{"compound": "InSe₂Y", "space_group": "R3̄m", "method": "r2SCAN+rVV10", "cell volume per atom [Å³ per atom]": 28}
{"compound": "Sn4S5", "space_group": "C2/m", "method": "r²SCAN", "cell volume per atom [Å³ per atom]": 26}
{"compound": "Cs₂HfO₃", "space_group": "Cmcm", "method": "HSE06", "cell volume per atom [Å³ per atom]": 22}
{"compound": "calcite-type VBO3", "space_group": "R-3c", "method": "r2SCAN+U", "cell volume per atom [Å³ per atom]": 9, "measured": "volume = 8.64 Å³/atom (diffraction)"}
{"compound": "Na2O", "space_group": "Fm-3m", "method": "r2SCANh", "cell volume per atom [Å³ per atom]": 14, "measured": "volume = 14.25 Å³/atom (diffraction)"}
{"compound": "Al₂Fe₃Si", "space_group": "P3̄m1", "method": "r²SCAN", "cell volume per atom [Å³ per atom]": 11}
{"compound": "double perovskite lanthanum magnesium titanate", "method": "r²SCAN", "cell volume per atom [Å³ per atom]": 12, "measured": "volume = 12.10 Å³/atom (diffraction)"}
{"compound": "Ga₂MgN₄Sn", "space_group": "I4̄2m", "method": "r²SCAN", "cell volume per atom [Å³ per atom]": 13}
{"compound": "CaMn4Al8", "space_group": "I4/mmm", "method": "r²SCAN", "cell volume per atom [Å³ per atom]": 16}
{"compound": "CoCu₂O₄", "space_group": "Fd3̄m", "method": "HSEsol", "cell volume per atom [Å³ per atom]": 10}
{"compound": "H₄Nb₅", "space_group": "I4/m", "method": "r²SCAN", "cell volume per atom [Å³ per atom]": 11}
{"compound": "AcCaZn₂", "space_group": "Fm3̄m", "method": "r²SCAN", "cell volume per atom [Å³ per atom]": 27}
{"compound": "HgMgS₂", "space_group": "Pmn2₁", "method": "r2SCAN+rVV10", "cell volume per atom [Å³ per atom]": 24}
{"compound": "Mg4TeSe2S", "space_group": "P-4m2", "method": "r²SCAN", "cell volume per atom [Å³ per atom]": 27}
{"compound": "Li₈O₆Ti", "space_group": "R3̄", "method": "r²SCAN", "cell volume per atom [Å³ per atom]": 8}
{"compound": "Pd4TlAs3", "space_group": "Imm2", "method": "r²SCAN", "cell volume per atom [Å³ per atom]": 18}
{"compound": "AuBaO₂", "space_group": "C2/m", "method": "HSE06", "cell volume per atom [Å³ per atom]": 18}
{"compound": "Cr₄MnS₈Zn", "space_group": "F4̄3m", "method": "r²SCAN", "cell volume per atom [Å³ per atom]": 18}
{"compound": "CrO₆SmTe", "space_group": "P3̄1c", "method": "r2SCAN+U", "cell volume per atom [Å³ per atom]": 13}
{"compound": "Ge₂RuY₃", "space_group": "Pnma", "method": "PBEsol", "cell volume per atom [Å³ per atom]": 22}
{"compound": "hexagonal lanthanum sesquioxide", "method": "r2SCAN+rVV10", "cell volume per atom [Å³ per atom]": 16, "measured": "La2O3 (Ia-3): volume = 18.62 Å³/atom (diffraction)"}
{"compound": "GeHfMn", "space_group": "P6̄2m", "method": "r²SCAN", "cell volume per atom [Å³ per atom]": 17}
{"compound": "OS₂Sc₂", "space_group": "C2/m", "method": "r²SCAN", "cell volume per atom [Å³ per atom]": 18}
{"compound": "calcite-type scandium orthoborate", "space_group": "R3̄c", "method": "r2SCAN+rVV10", "cell volume per atom [Å³ per atom]": 10, "measured": "volume = 9.93 Å³/atom (diffraction)"}
{"compound": "Cu₃Ga₂Sr", "space_group": "Cmcm", "method": "r²SCAN", "cell volume per atom [Å³ per atom]": 18}
{"compound": "columbite-type NiV2O6", "space_group": "Pbcn", "method": "r2SCAN+U", "cell volume per atom [Å³ per atom]": 10, "measured": "NiV2O6 (P-1): volume = 10.88 Å³/atom (diffraction)"}
{"compound": "La₃Mn₄Si₄Y", "space_group": "P4mm", "method": "r²SCAN", "cell volume per atom [Å³ per atom]": 22}
{"compound": "ClFeO₇Te₃", "space_group": "P2₁/c", "method": "r2SCAN+U+rVV10", "cell volume per atom [Å³ per atom]": 17}
{"compound": "AgGaO₈S₂", "space_group": "C2/m", "method": "r2SCAN+rVV10", "cell volume per atom [Å³ per atom]": 12}
{"compound": "LiScF4", "space_group": "Pbcn", "method": "r²SCAN", "cell volume per atom [Å³ per atom]": 11}
{"compound": "Sc2Mo", "space_group": "P4/nmm", "method": "r²SCAN", "cell volume per atom [Å³ per atom]": 21}
{"compound": "IrPr₂Si₃", "space_group": "P6/mmm", "method": "r²SCAN", "cell volume per atom [Å³ per atom]": 21}